DFT results

ZnWO4 (P2/c) by r2SCANh => volume 11 Å³ per atom [measured: volume 11.03 Å³/atom (diffraction)]
trigonal As2 Be2 Ca1 (P-3m1, No. 164) by r2SCAN => volume 18 Å³ per atom
cubic Be1 Hg3 Te4 (P-43m, No. 215) by r2SCAN => volume 32 Å³ per atom
orthorhombic N4 Ti2 Zr1 (Pnma, No. 62) by HSE06 => volume 11 Å³ per atom
tetragonal As1 Cd2 I1 (I-42d, No. 122) by r2SCAN => volume 34 Å³ per atom
Rh3Se8 (R-3) by r2SCAN => volume 20 Å³ per atom [measured: volume 19.29 Å³/atom (diffraction)]
orthorhombic Co2 In1 Y1 (Pmma, No. 51) by r2SCAN => volume 18 Å³ per atom
monoclinic O9 Pr1 Ta3 (P21/m, No. 11) by r2SCAN => volume 13 Å³ per atom [measured: volume 12.88 Å³/atom (diffraction)]
trigonal In2 Li2 Sn1 (P-3m1, No. 164) by r2SCAN+rVV10 => volume 21 Å³ per atom
rock-salt YP (Fm-3m) by r2SCAN => volume 23 Å³ per atom [measured: volume 22.69 Å³/atom (diffraction)]
LaFeSi2 (Cmcm) by r2SCAN => volume 19 Å³ per atom
cubic Ba1 Cl12 Mn4 (Im-3, No. 204) by r2SCAN+U+rVV10 => volume 24 Å³ per atom
cubic Al1 Au2 Sc1 (Fm-3m, No. 225) by PBEsol => volume 17 Å³ per atom
cubic B1 Cd2 Pd6 (Fm-3m, No. 225) by r2SCAN => volume 15 Å³ per atom
calcite-type ZnCO3 by r2SCAN => volume 9 Å³ per atom [measured: volume 9.39 Å³/atom (diffraction)]
ilmenite-type LiAsO3 (R-3) by r2SCAN => volume 9 Å³ per atom [measured: volume 9.48 Å³/atom (diffraction)]